α-Si3N4, Si-site Na (NaSi) (site 2 of 2), 1/24 substitution / HISS (remark: doubtful: the cell isn't fully relaxed) / calculated widest gap near the Fermi level: 3.900 eV / calculated gap between filled and empty levels: 2.019 eV / net spin moment of the cell: 3 μB / largest spin moment on one atom: 0.604 μB [experiment: undoped Si3N4 (P31c): optical gap 5.6 eV (powder, diffuse reflectance edge)]